Simulation summary

With DFT (PBEsol), we obtain for In3Al5As3Sb5 (space group No. 160) (using the Ga3Al5As3Sb5 cell parameters) a bulk modulus of 72 GPa.
With PET-OMat-S (machine-learned potential), we obtain for Ta2Mo8AlNi (space group No. 2) a ΔH_f of -0.03 eV/atom.
Calculations on cobalt monoboride (space group No. 141) (biaxially strained by +1% in the (001) plane) with MACE-MPA-0 (machine-learned potential) yield a volume per atom of 8.0 Å^3/atom. In experiments on unstrained CoB (Pnma), the volume is 7.86 Å³/atom (diffraction).
With DFT (PBEsol), we obtain for Hf3Ru4Al (space group R-3m) a mean density of states in a window of roughly ±0.2 eV centred on E_F of 0.400 states/eV per atom, a polycrystalline shear modulus in the Voigt-Reuss-Hill approximation of 101.7 GPa, a polycrystalline Young's modulus (Hill) of 263.8 GPa, an elastic stiffness constant C11 of 344.8 GPa, an elastic stiffness constant C12 of 140.8 GPa and an elastic stiffness constant C13 of 157.7 GPa.
Calculations on SrCaNI (space group No. 187) with DFT (PBEsol) yield a lowest optical phonon frequency at Γ (imaginary shown as negative) of 49.17 1/cm.
With PBE0, we obtain for C2N4O4S3 (space group No. 15) a computed min. direct gap of 3.513 eV.
With SCAN, we obtain for cubic double perovskite Ba2LuBiO6 a ΔH_f of -2.69 eV/atom.
With WC, we obtain for ZrTiPd2Si4 (space group No. 6) a computed energy gap of 0.00 eV.
Calculations on FeC6Ge2N6 (space group P-3) (at 2 GPa) with r2SCAN+rVV10 (remark: doubtful: the cells may differ in a second way, such as a distortion that only some of them made, so their differences needn't come from the stated change) yield a cell parameter a of 6.997 Å, a unit-cell edge length c of 4.855 Å, a density of 2.882 g/cm³ and a dilatation ΔV/V of -12.06 %.
Calculations on RuNiCu3Al5 (space group P4mm) with r2SCAN+rVV10 yield a ΔH_f of -0.45 eV/atom.
With rVV10, we obtain for C12H8AuN5O3 (space group No. 5) (biaxially strained by -1.5% in the (001) plane) a volume per atom of 11.1 Å^3/atom.
With SCAN+rVV10, we obtain for V4Mo3Rh (space group No. 123) a mean density of states in a window of roughly ±0.2 eV centred on E_F of 0.848 states/eV per atom.
Calculations on KAsHf2O6 (space group Amm2) with DFT (r2SCAN) yield a density of 6.848 g/cm³, a mean nearest-neighbour (NN) spacing of 2.043 Å, a cell parameter a of 8.129 Å, a unit-cell edge length b of 5.691 Å, a unit-cell edge length c of 5.943 Å and a mean As-site bond distance (CN = 5) of 2.141 Å.
Calculations on BaLa5S8 (space group No. 82) with SevenNet-0 (machine-learned potential) yield an elastic stiffness constant C44 of 16.23 GPa, a Poisson's ratio (Voigt–Reuss–Hill average) of 0.363, a v_L (polycrystal) of 4.191 km s⁻¹, a v_t (polycrystal) of 1.945 km s⁻¹ and a θ_D from elastic constants of 223.4 K.
Calculations on LaMoN3 (space group No. 40) with hybrid DFT (HSE06) yield a computed energy gap of 1.84 eV.
With rMS-RPBEl, we obtain for VNbFe4 (space group No. 216) (using the VReFe4 cell parameters) (remark: doubtful) a net magnetization of 0.70 μB per atom.
Calculations on GeSi4C7 (space group No. 38) with mBEEF (remark: doubtful: it includes the strain energy of another functional's geometry) yield a ΔH_f of 0.99 eV/atom.
With DFT (r2SCAN), we obtain for h-TiAl2 (biaxially strained by +2.25% in the (100) plane) a d_max from Al to its first coordination shell of 2.951 Å and a perpendicular strain ε_⊥ along the (100) normal of -1.447 %.
With HLE16, we obtain for ZrPtS3Se (space group Pm) a hole effective mass m_h* harmonically averaged over directions of 1.254 m_0 and a median photon energy of the optical transitions of 2.980 eV.
Calculations on NiGa2P3 (space group Cm) with DFT (r2SCAN) yield a density of 4.325 g/cm³, a mean nearest-neighbour (NN) spacing of 2.245 Å, a cell parameter a of 6.511 Å, a unit-cell edge length b of 11.22 Å, a unit-cell edge length c of 6.497 Å and a conventional unit-cell parameter β of 109.7 °.
With r2SCAN+SOC, we obtain for Y3Ag4Al2 (space group No. 12) a volume per atom of 21.8 Å^3/atom.
Calculations on Ag2GaSbSe4 (space group No. 67) with PET-MAD-S 1.6 (machine-learned potential) yield a polycrystalline shear modulus in the Voigt-Reuss-Hill approximation of 20.95 GPa, a polycrystalline Young's modulus (Hill) of 56.57 GPa, a Poisson's ratio (Voigt–Reuss–Hill average) of 0.350, a v_L (polycrystal) of 3.676 km s⁻¹, a v_t (polycrystal) of 1.764 km s⁻¹ and a θ_D from elastic constants of 209.8 K.
With DFT (PBEsol), we obtain for CuSnSb2 (space group No. 122) (biaxially strained by +1.5% in the (001) plane) a mean density of states in a window of roughly ±0.2 eV centred on E_F of 0.498 states/eV per atom, an energy relative to the unstrained structure of 1.340 meV per atom and a mean in-plane normal stress in the tension-positive convention of 0.589 GPa.
Calculations on Cs3H2F (space group No. 164) with mTASK yield a CBM effective mass of 0.77 m_0.
With HSEsol, we obtain for Cs3TaSe4 (space group No. 121) a computed min. direct gap of 3.101 eV.
Calculations on Ti3GaN (space group No. 63) with DFT (PBEsol) yield a bulk modulus of 167 GPa.
Calculations on YCo5 (space group P6/mmm) (+1% uniaxial strain along [11-20]) with DFT (PBEsol) yield a net magnetization of 1.18 μB per atom. Measurements on unstrained YCo5 (P6/mmm) find a saturation moment per atom of 1.35 μB.
With DFT (r2SCAN), we obtain for L21 Ni2CuSn a cell parameter a of 5.916 Å, a density of 9.612 g/cm³, a mean nearest-neighbour (NN) spacing of 2.562 Å, a shortest Ni–neighbor distance in the first coordination shell of 2.562 Å and a d_max from Ni to its first coordination shell of 2.562 Å. When it is measured, a = 5.932 Å (diffraction).
Calculations on CdHg2Zn2S5 (space group No. 160) (external pressure of 4 GPa) with DFT (PBEsol) yield a hole effective mass m_h* harmonically averaged over directions of 0.190 m_0.
With DFT (PBEsol), we obtain for Nb6Co5Cu (space group Immm) a mean density of states in a window of roughly ±0.4 eV centred on E_F of 1.037 states/eV per atom, an electron spin polarization in an energy window around E_F of 4.36 % and a largest atomic spin magnetic moment of 1.346 Bohr magnetons.
With PET-MAD-S 1.6 (machine-learned potential), we obtain for FrKLaAgCl6 (space group F-43m) a volume per atom of 32.5 Å^3/atom.
With DFT (r2SCAN), we obtain for Cd2Mg3S3Se2 (space group No. 44) (biaxially strained by -1.6% in the (010) plane) a volume per atom of 24.6 Å^3/atom.